Calculated properties

Calculations on InGa5P3As3 (Cm) (-2.25% biaxial strain in the (001) plane, other dimensions held) with LDA yield a harmonic mean of the directional hole effective masses of 0.173 mₑ.
Experimentally, BN (hexagonal (layered), P63/mmc) has a smallest direct gap of 6.42 eV (film, 300 K, photocurrent excitation spectroscopy). Calculations on h-boron nitride with GW (G0W0 from PBE) yield a calculated lowest direct bandgap of 5.127 eV.
Calculations on Ga5AlN6 (Cm) with PBEsol yield a calculated band gap E_g of 2.21 eV.
Calculations on HfSSe (P3m1) with PBE+D3(BJ) yield a calculated band gap E_g of 0.54 eV.
Experimentally, unstrained YGa2 (P6/mmm) has a volume of 21.05 Å³/atom (diffraction). Calculations on YGa2 (P6/mmm) (+3% uniaxial strain along [0001]) with LDA yield a mean atomic volume of 20.0 Å³ per atom.
As measured, unstrained TiS2 (1T, P-3m1) has a = 3.405, c = 5.699 Å. As measured, unstrained TiS2 (C6, P-3m1) has a density of 3.27 g/cm³. Calculations on TiS2 (P-3m1) (+3% biaxial strain in the (0001) plane) with PBE+D3(BJ) yield a cell parameter a of 3.458 angstrom, a c lattice constant of 5.448 angstrom, a density of 3.297 g/cm³, a mean nearest-neighbour distance of 2.431 angstrom, a shortest center-to-vertex distance in the S coordination polyhedron of 2.431 angstrom and a maximum first-shell bond length around sulfur of 2.431 angstrom.
Calculations on Ge3Sc2Se3Te3 (C2/m) with PBE yield a shortest center-to-vertex distance in the Te coordination polyhedron of 2.855 angstrom and a maximum first-shell bond length around tellurium of 3.039 angstrom.
Calculations on Ni5Cd4Ga (P4/m) with PBEsol yield a DOS within ~0.2 eV of E_F of 0.591 states/eV per atom.
Calculations on hcp silver with vdW-DF yield a DOS within ~0.2 eV of E_F of 0.279 states/eV per atom and a Fermi-surface average of v_F of 14.21 10⁵ m/s.
When Sb (R-3m) is measured, the volume is 30.14 Å³/atom (diffraction). Calculations on rhombohedral antimony with PBE+D3 yield a mean atomic volume of 31.4 Å³ per atom.
Calculations on Y2VPO8 (I-4m2) (-3% biaxial strain in the (001) plane, other dimensions held) with PET-OMat-S (machine-learned potential) yield a strain energy of 21.61 meV/atom and a direction-averaged in-plane stress σ_ip (positive for tension) of -9.747 GPa.
With r2SCAN, we obtain for rock-salt ZrN (Fm-3m) (+4.5% biaxial strain in the (110) plane, other dimensions held) (remark: without LO-TO splitting) a highest-frequency Γ mode without LO–TO splitting of 425 cm⁻¹.
With r2SCAN, we obtain for HfCrN2 (P-3m1) a magnetization M of 0.61 μB per atom.
Calculations on FeAuB8 (C2/m) with PET-OMat-S (machine-learned potential) yield a mean atomic volume of 8.4 Å³ per atom.
When Si0.5Ge0.5 (alloy, amorphous) is measured, the optical gap is 1.43 eV (film, hydrogenated a-Si,Ge:H, about 50 at.% Ge, magnetron sputtered, Tauc plot). With GFN1-xTB (tight binding), we obtain for SiGe (Cm) (at 1 GPa) a calculated band gap E_g of 0.18 eV.
With PET-OMat-S (machine-learned potential), we obtain for Si3Ge5 (P3m1) a mean atomic volume of 22.4 Å³ per atom.